DFT results

InCr4Mo (space group F-43m)
functional: HSEsol
Poisson's ratio from the Hill-averaged bulk and shear moduli: 0.315
polycrystalline longitudinal elastic wave velocity vl: 6.703 km s⁻¹
aggregate shear-wave velocity VS: 3.482 km s⁻¹
elastic Debye temperature θD: 495.3 K

Mn5Fe (space group Cmmm)
functional: DFT (r2SCAN)
Poisson's ratio from the Hill-averaged bulk and shear moduli: 0.258
polycrystalline longitudinal elastic wave velocity vl: 4.979 km s⁻¹
aggregate shear-wave velocity VS: 2.845 km s⁻¹
elastic Debye temperature θD: 382.8 K

NbRb2I6 (space group Fm-3m)
functional: BEEF-vdW
Poisson's ratio from the Hill-averaged bulk and shear moduli: 0.292
polycrystalline longitudinal elastic wave velocity vl: 1.830 km s⁻¹
aggregate shear-wave velocity VS: 0.992 km s⁻¹
elastic Debye temperature θD: 92.79 K

SnRhTiLi (space group F-43m)
functional: DFT (PBEsol)
Poisson's ratio from the Hill-averaged bulk and shear moduli: 0.295
polycrystalline longitudinal elastic wave velocity vl: 5.473 km s⁻¹
aggregate shear-wave velocity VS: 2.950 km s⁻¹
elastic Debye temperature θD: 396.9 K

InCaCl6 (space group Fm-3m)
functional: DFT (PBEsol)
Poisson's ratio from the Hill-averaged bulk and shear moduli: 0.373

Ga2Ir3Ti (space group P4/mmm), P = 5 GPa
functional: DFT (r2SCAN)
Poisson's ratio from the Hill-averaged bulk and shear moduli: 0.328
polycrystalline longitudinal elastic wave velocity vl: 5.208 km s⁻¹
aggregate shear-wave velocity VS: 2.633 km s⁻¹
elastic Debye temperature θD: 365.3 K

MgZr3As (space group Pm-3m)
functional: DFT (r2SCAN)
Poisson's ratio from the Hill-averaged bulk and shear moduli: 0.300
polycrystalline longitudinal elastic wave velocity vl: 5.492 km s⁻¹
aggregate shear-wave velocity VS: 2.934 km s⁻¹
elastic Debye temperature θD: 331.9 K

InBaO3 (space group Pm-3m)
functional: DFT (PBEsol)
Poisson's ratio from the Hill-averaged bulk and shear moduli: 0.295
polycrystalline longitudinal elastic wave velocity vl: 5.253 km s⁻¹
aggregate shear-wave velocity VS: 2.832 km s⁻¹
elastic Debye temperature θD: 383.6 K

fcc Ar (space group Fm-3m)
functional: rev-vdW-DF2
Poisson's ratio from the Hill-averaged bulk and shear moduli: 0.277
expt.: Poisson's ratio 0.27 (solid, 60 K, sonic)

IrNbSi (space group F-43m), using the NbIrGe cell parameters
functional: DFT-LDA
Poisson's ratio from the Hill-averaged bulk and shear moduli: 0.309
polycrystalline longitudinal elastic wave velocity vl: 5.577 km s⁻¹
aggregate shear-wave velocity VS: 2.931 km s⁻¹
elastic Debye temperature θD: 377.9 K

Co3Zn4 (space group R-3m)
functional: SevenNet-l3i5 (machine-learned potential)
Poisson's ratio from the Hill-averaged bulk and shear moduli: 0.375
polycrystalline longitudinal elastic wave velocity vl: 4.470 km s⁻¹
aggregate shear-wave velocity VS: 1.999 km s⁻¹
elastic Debye temperature θD: 287.8 K

antifluorite Mg2Ge (space group Fm-3m)
functional: DFT (r2SCAN)
Poisson's ratio from the Hill-averaged bulk and shear moduli: 0.158
polycrystalline longitudinal elastic wave velocity vl: 6.273 km s⁻¹
aggregate shear-wave velocity VS: 3.998 km s⁻¹
elastic Debye temperature θD: 471.3 K
expt.: Debye temperature 488 K (calorimetric, specific heat)

Zr2I5Br (space group Amm2), using the Zr2I5Cl cell parameters
functional: r2SCAN+D3(BJ)
Poisson's ratio from the Hill-averaged bulk and shear moduli: 0.219

Cu3Li (space group Pm-3m), using the AuCu3 cell parameters
functional: WC
Poisson's ratio from the Hill-averaged bulk and shear moduli: 0.296
polycrystalline longitudinal elastic wave velocity vl: 3.795 km s⁻¹
aggregate shear-wave velocity VS: 2.043 km s⁻¹
elastic Debye temperature θD: 289.6 K

argyrodite Li6PO5Cl
functional: DFT (PBEsol)
Poisson's ratio from the Hill-averaged bulk and shear moduli: 0.352
polycrystalline longitudinal elastic wave velocity vl: 6.429 km s⁻¹
aggregate shear-wave velocity VS: 3.072 km s⁻¹
elastic Debye temperature θD: 467.5 K

In4Fe (space group Im-3m)
functional: hybrid DFT (HSE06)
remark: doubtful
Poisson's ratio from the Hill-averaged bulk and shear moduli: 0.271
polycrystalline longitudinal elastic wave velocity vl: 3.527 km s⁻¹
aggregate shear-wave velocity VS: 1.978 km s⁻¹
elastic Debye temperature θD: 225.3 K

BaSrScHfO6 (space group F-43m)
functional: DFT (PBEsol)
Poisson's ratio from the Hill-averaged bulk and shear moduli: 0.269
polycrystalline longitudinal elastic wave velocity vl: 6.227 km s⁻¹
aggregate shear-wave velocity VS: 3.503 km s⁻¹
elastic Debye temperature θD: 480.9 K

KHgCl3 (space group Pm-3m)
functional: DFT-LDA
Poisson's ratio from the Hill-averaged bulk and shear moduli: 0.378
polycrystalline longitudinal elastic wave velocity vl: 3.570 km s⁻¹
aggregate shear-wave velocity VS: 1.582 km s⁻¹
elastic Debye temperature θD: 176.1 K

half-Heusler TiCoAs (space group F-43m)
functional: DFT (PBEsol)
Poisson's ratio from the Hill-averaged bulk and shear moduli: 0.272
polycrystalline longitudinal elastic wave velocity vl: 6.611 km s⁻¹
aggregate shear-wave velocity VS: 3.700 km s⁻¹
elastic Debye temperature θD: 506.9 K

CoPtPd2 (space group Pmm2)
functional: DFT (r2SCAN)
Poisson's ratio from the Hill-averaged bulk and shear moduli: 0.353
polycrystalline longitudinal elastic wave velocity vl: 4.583 km s⁻¹
aggregate shear-wave velocity VS: 2.183 km s⁻¹
elastic Debye temperature θD: 301.8 K

HfB12 (space group Fm-3m)
functional: DFT (r2SCAN)
Poisson's ratio from the Hill-averaged bulk and shear moduli: 0.160
polycrystalline longitudinal elastic wave velocity vl: 10.17 km s⁻¹
aggregate shear-wave velocity VS: 6.473 km s⁻¹
elastic Debye temperature θD: 1073 K

In3Fe (space group P42/mnm)
functional: hybrid DFT (HSE06)
Poisson's ratio from the Hill-averaged bulk and shear moduli: 0.243
polycrystalline longitudinal elastic wave velocity vl: 4.465 km s⁻¹
aggregate shear-wave velocity VS: 2.602 km s⁻¹
elastic Debye temperature θD: 313.5 K

WLuF6 (space group Fm-3m)
functional: DFT (PBEsol)
Poisson's ratio from the Hill-averaged bulk and shear moduli: 0.382

CuKH3 (space group P63/mmc)
functional: hybrid DFT (HSE06)
Poisson's ratio from the Hill-averaged bulk and shear moduli: 0.242
polycrystalline longitudinal elastic wave velocity vl: 4.362 km s⁻¹
aggregate shear-wave velocity VS: 2.545 km s⁻¹
elastic Debye temperature θD: 355.8 K